Calculated properties

| compound | symmetry | theory | V/N [A^3/atom] | measured |
|---|---|---|---|---|
| BaPbBiSb | Pmmm, orthorhombic | optB86b-vdW | 32 | - |
| BiTe2S | Cmcm, orthorhombic | optB86b-vdW | 28 | - |
| Mg2Ru | I4/mmm, tetragonal | r2SCAN meta-GGA | 16 | - |
| TlLuMo2O8 | P-3m1, trigonal | r2SCAN meta-GGA | 19 | - |
| BaRh2P2 | I4/mmm | DFT (PBE) | 20 | - |
| CoRh2Te4 | C2/m | DFT (PBE) | 22 | - |
| SnCl2 | Pmc21, orthorhombic | r2SCAN+rVV10 | 28 | SnCl2 (Pnma): volume 26.49 Å³/atom (diffraction) |
| Ca2CdTeO6 | P21/c | r2SCAN meta-GGA | 13 | - |
| ScTc2Si | Fm-3m, cubic | r2SCAN meta-GGA | 15 | - |
| U4Os7Ge6 | Im-3m, cubic | DFT (PBE) | 17 | - |
| LT-Mg2NiH4 | - | r2SCAN meta-GGA | 10 | Mg2NiH4 (C2/m): volume 9.81 Å³/atom (diffraction) |
| K4TiSiP4 | I222, orthorhombic | r2SCAN meta-GGA | 28 | - |
| Mn2ReO6 | P42/mnm, tetragonal | r2SCAN+rVV10 | 10 | - |
| HfTa2Os2B2 | Cmmm, orthorhombic | r2SCAN meta-GGA | 13 | - |
| Au2SnBr2F4 | Fmmm | r2SCAN+rVV10 | 20 | - |
| beta-SnSe | - | r2SCAN+rVV10 | 26 | SnSe (Fm-3m): volume 27.27 Å³/atom (diffraction) |